DFT results

| Formula | Symmetry | System | Method | Remark | Result | experiment |
|---|---|---|---|---|---|---|
| SrTiO<sub>3</sub> (strontium titanium oxide) | Imma, #74 | - | RPBE | - | cell volume per atom 12.5 A^3/atom | SrTiO3 (Pm-3m): volume = 11.91 Å³/atom (diffraction) |
| Fe8Co7Ni | P4/mmm | -0.5% biaxial strain in the (001) plane | EAM (force field) | - | cell volume per atom 11.4 A^3/atom | - |
| LiCu<sub>6</sub>Cd | P4/mmm, #123 | - | AM05 | doubtful: it relaxed to a cell whose proportions differ from the given one's by over 8%; without LO-TO splitting | maximum zone-center phonon frequency (no LO-TO splitting) 451 1/cm | - |
| SiO2 | I41/amd | - | PBE | - | heat of formation -2.48 eV atom⁻¹ | SiO2 (low quartz (α), P3121): formation enthalpy = -910.7 kJ/mol (298 K) |
| Pb<sub>3</sub>Sn<sub>3</sub>S<sub>5</sub>Se | Cm, #8 | (001) biaxial strain, ε = -4.5% | PBEsol | - | lattice parameter a 13.17 Å; unit-cell parameter b 3.957 Å; c 11.86 Å; density ρ 6.954 g/cm3; strain along the (001) plane normal 5.418 % | - |
| Ta<sub>7</sub>Mn<sub>3</sub>B<sub>8</sub> | P6/mmm, #191 | - | PBE | - | magnetic moment 0.14 μB/atom | - |
| Ti<sub>6</sub>SeS<sub>5</sub> | P-6m2, #187 | (0001) biaxial strain, ε = +1.5% | r2SCAN+rVV10 | - | electronic density of states near the Fermi level (within about 0.4 eV) 0.611 states/eV per atom | - |
| FeCo<sub>2</sub>MnNi<sub>4</sub> | P-4m2, #115 | - | PBEsol | - | electronic density of states near the Fermi level (within about 0.2 eV) 1.026 states/eV per atom; spin polarization P close to the Fermi level -9.76 %; maximum site-projected spin moment 2.882 Bohr magnetons | - |
| Si<sub>2</sub>AsP | - | two-dimensional (2D) nanosheet | HSE06@PBE | doubtful | E<sub>vac</sub> − E<sub>CBM</sub> 3.55 eV | - |
| LiCuCl<sub>2</sub> | R-3m, #166 | - | PBE+D3 | - | electron effective mass 0.37 m₀ | - |
| CoCu3 | Cmmm | - | LAK | - | electronic density of states near the Fermi level (within about 0.2 eV) 0.364 states/eV per atom; average electron speed at the Fermi level 5.833 10⁵ m/s; spin polarization P close to the Fermi level -28.56 %; maximum site-projected spin moment 2.013 Bohr magnetons | - |
| CsCu4Se3 | P4/mmm | - | PBE | - | heat of formation -0.35 eV atom⁻¹ | - |
| CsCl-type TiFe | - | (001) biaxial strain, ε = +1.2% | PBE | without LO-TO splitting | maximum zone-center phonon frequency (no LO-TO splitting) 236 1/cm | - |
| VO<sub>2</sub> (vanadium(IV) oxide) | Pmc2<sub>1</sub>, #26 | - | revTPSS | not the ground state; doubtful: the cell's symmetry or starting geometry may have kept it from a lower structure | maximum site-projected spin moment 0.919 Bohr magnetons | - |
| Cd3HgZnSe5 | P1 | Cm order with 33% unlike pairs | PET-OMAD-S (machine-learned potential) | - | cell volume per atom 27.0 A^3/atom | - |
| α-quartz germanium oxide | - | -0.75% uniaxial strain parallel to [1-100] | WC | - | electron effective mass 0.40 m₀ | - |
| Fe<sub>2</sub>Ga<sub>3</sub>Al<sub>3</sub> | P2/m, #10 | - | PBE | doubtful: the gap is so narrow that the bands may be inverted | directionally averaged hole effective mass (harmonic mean) 0.965 m₀ | - |
| ScInN2 | P4/mmm | - | PBEsol0 | - | calculated band gap E<sub>g</sub> 2.05 eV | - |
| Ta<sub>2</sub>O<sub>5</sub> (tantalum(V) oxide) | C2/m, #12 | (001) biaxial strain, ε = -0.5% | LDA | - | lattice parameter a 7.039 Å; unit-cell parameter b 7.508 Å; c 3.791 Å; density ρ 8.022 g/cm3; nearest-neighbor distance averaged over all atoms 1.908 Å; distance from tantalum to the closest atom in its first coordination shell 1.887 Å | unstrained Ta2O5 (phase not stated): density = 8.02 g/cm³ |
| ZnSiO<sub>3</sub> (zinc metasilicate) | Ibam, #72 | -1.2% uniaxial strain parallel to [001] | PBE | - | directionally averaged hole effective mass (harmonic mean) 1.666 m₀; strain energy 1.056 meV/atom; σ<sub>uniaxial</sub> (tensile > 0) -2.081 GPa | - |
| Ta8Nb2C5 | C2/m | +3% uniaxial strain along [100] | PBEsol | - | maximum distance from Ta to its first-shell neighbors 2.207 Å; mean ε<sub>trans</sub> -0.711 % | - |
| WMo<sub>3</sub>N<sub>4</sub> | P-6m2, #187 | -3% uniaxial strain parallel to [0001] | LDA | - | calculated band gap E<sub>g</sub> 0.00 eV | - |
| KMnF<sub>3</sub> (potassium manganese trifluoride) | P4/mmm, #123 | - | PBEsol | - | cell volume per atom 14.6 A^3/atom | KMnF3 (Pm-3m): volume = 14.68 Å³/atom (240 K, diffraction) |
| GaAlNAs | R3m | +1% uniaxial strain along [0001] | PBE+D3(BJ) | - | electronic density of states near the Fermi level (within about 0.2 eV) 0.164 states/eV per atom; average electron speed at the Fermi level 4.956 10⁵ m/s | - |
| B1 lead(II) telluride | - | -1.5% (110) biaxial strain, out-of-plane dimension fixed | PBE | - | strain energy 4.849 meV/atom; direction-averaged in-plane stress σ<sub>ip</sub> (positive for tension) -1.505 GPa | - |
| ZrMo<sub>2</sub>O<sub>8</sub> (zirconium(IV) molybdate) | P-3m1, #164 | (0001) biaxial strain, ε = -0.75% | PBE+D3(BJ) | - | strain energy 0.504 meV/atom; direction-averaged in-plane stress σ<sub>ip</sub> (positive for tension) -0.816 GPa | - |
| ZnAl<sub>2</sub>P<sub>2</sub>I<sub>2</sub> | Fmm2, #42 | C2 ordering, 100% unlike pairs | HSE06 | - | calculated band gap E<sub>g</sub> 2.01 eV | - |
| L12 lanthanum tristannide | Pm-3m, #221 | - | PBEsol | - | heat of formation -0.65 eV atom⁻¹ | formation enthalpy = -253 kJ/mol (AuCu3 type, 298 K, calorimetry) |
| spinel CdGa2O4 | Fd-3m | +2% uniaxial strain along [110] | PBE | - | density ρ 6.255 g/cm3; nearest-neighbor distance averaged over all atoms 2.045 Å; distance from gallium to the closest atom in its first coordination shell 2.023 Å; maximum distance from Ga to its first-shell neighbors 2.058 Å; mean ε<sub>trans</sub> -0.696 % | unstrained CdGa2O4 (spinel, Fd-3m): density = 6.62 g/cm³ (X-ray density) |
| Rb<sub>5</sub>Cl<sub>3</sub>Br<sub>2</sub> | Immm, #71 | (001) biaxial strain, ε = +0.5% | PBEsol | - | cell volume per atom 37.1 A^3/atom | - |
| Ga<sub>2</sub>AsSb | P-4m2, #115 | at 2 gigapascals | PET-OMAD-S (machine-learned potential) | - | cell volume per atom 20.1 A^3/atom | - |
| barium strontium hafnium oxide (BaSrHf2O6) | P4/mmm, #123 | - | r2SCAN | doubtful: it includes the strain energy of another functional's geometry | heat of formation -3.72 eV atom⁻¹ | - |